DFT results

[SevenNet-l3i5 (machine-learned potential)] ScGaAl₂O₆ [R3]: V/N = 9.8 Å^3/atom
[PBEsol] Pb2ZrTiO6 [P4/mmm]: V/N = 13.1 Å^3/atom
[MACE-MPA-0 (machine-learned potential)] LaYO₃ [C2/m]: V/N = 15.2 Å^3/atom
[PBE] TaWC₂ [Pmm2]: V/N = 11.1 Å^3/atom
[Stillinger-Weber (force field)] ordered CdS₀.₆Se₀.₄ [R3m]: V/N = 25.9 Å^3/atom
[CHGNet 0.3.0 (machine-learned potential)] Sc₂CSe [R3̄m]: V/N = 16.7 Å^3/atom
[PBEsol] B-Nb₂O₅: V/N = 12.0 Å^3/atom; vs lab value: volume = 11.91 Å³/atom (diffraction)
[SevenNet-l3i5 (machine-learned potential)] millerite (NiS) [R3m]: V/N = 13.8 Å^3/atom; vs lab value: volume = 13.96 Å³/atom (diffraction)